## ordered Ba2IrAl0.25Ga0.75 [#160]
HSE06 hybrid DFT results
N(E) within ~0.4 eV of EF: 0.780 states/eV per atom
alloy formation enthalpy from the R3m parent compounds Ba2IrAl and Ba2IrGa: -0.816 meV per atom

## IrNi3GeSi3 [#146]
r2SCAN meta-GGA results
theoretical energy gap: 0.00 eV

## MgZrCu4 [#216], neutral Mg vacancy (V_Mg), 24-atom supercell, elemental reference states
HSE06 hybrid DFT results
remark: doubtful: it includes the strain energy of another functional's geometry
ΔEf: 1.61 eV

## K2PuCl6 [#12]
DFT (PBEsol) results
mean atomic volume: 30.0 Å³/atom
experiment: volume 31.14 Å³/atom (diffraction)

## tetragonal antiperovskite Cr3NAs
DFT (PBEsol) results
remark: doubtful
unit cell dimension a: 5.256 Å
c: 7.893 Å
D_calc: 7.460 g/cm3
nearest-neighbor distance averaged over all atoms: 2.030 Å
average bond length from As to its 8 closest atoms: 2.503 Å
experiment: a = 5.36, c = 8.066 Å (tetragonal antiperovskite)

## Cu4Zn2Sn2CSe7 [Cm], middle pair
HSE06 hybrid DFT results
remark: doubtful: it includes the strain energy of another functional's geometry
E_int of the pair (< 0 for attraction): 0.061 eV

## Cs5AuBr4 [#139], (001)-oriented surface, film 18.0 angstroms in thickness
HSE06 hybrid DFT results
surface formation energy: 0.08 J m⁻²

## Sn5Ge9 [#44]
r2SCAN meta-GGA results
unit cell dimension a: 4.235 Å
b-axis lattice constant: 4.244 Å
c: 42.20 Å

## HfSn3O8 [#71], neutral Sn vacancy (V_Sn) (site 1 of 2), 24-atom host supercell
DFT (PBEsol) results
mean outward displacement of first-shell atoms from the defect site: 0.156 Å
greatest distance moved by any host atom: 0.376 Å

## Cs2NbOCl5 [#107]
vdW-DF-cx results
theoretical largest eigenvalue gap in the neighborhood of the Fermi level: 2.146 eV
theoretical highest occupied to lowest unoccupied eigenvalue gap: 2.146 eV

## filled skutterudite BaPt4Ge12, substitutional Al impurity at the Pt site (Al_Pt), 1/8 substitution
HSE06 hybrid DFT results
substitution energy: 1.68 eV

## SrAu2ZnGa [#119], neutral Ga-on-Au antisite (Ga_Au), 25-atom supercell, elemental reference states
r2SCAN meta-GGA results
ΔEf: 0.27 eV